Computed values

When tetragonal In4Sb3Bi (P-4m2) is calculated with r2SCAN, the computed bandgap is 0.00 eV. When orthorhombic PtCu2 (Immm) is calculated with PBEsol, the average DOS within approximately ±0.2 eV of the Fermi level is 0.431 states/eV per atom and the ⟨vF⟩ is 6.237 10⁵ m/s. We ran PET-OMat-S (machine-learned potential) on rhombohedral Ru2RhNiAl4 (R-3m) (remark: without LO-TO splitting) and found that its highest phonon wavenumber at q = 0 (without LO–TO splitting) is 345 cm⁻¹. When corundum-type indium oxide is calculated with PBEsol, the average volume per atom is 12.7 Å³ per atom. Experimentally, it has a volume of 12.61 Å³/atom (diffraction). When trigonal CoCuSbP (P3m1) (under biaxial strain of +2% in the (11-20) plane) is calculated with LDA, the computed bandgap is 0.00 eV. When Ta2O5 (Pmmn) is calculated with r2SCAN, the conduction-band effective mass is 0.46 m0. We ran PBEsol on tetragonal CaBi2Pb (P4/mmm) and found that its single-crystal elastic constant C33 is 59.53 GPa, its single-crystal elastic constant C44 is 19.35 GPa, its ν (Hill average) is 0.392, its longitudinal wave speed cL in a polycrystal is 2.577 km s⁻¹, its vt (polycrystal) is 1.085 km s⁻¹ and its Debye temperature from elastic wave velocities is 118.3 K. We ran PET-OMat-S (machine-learned potential) on monoclinic Ni2GeSi (P21) and found that its K0 is 144 GPa.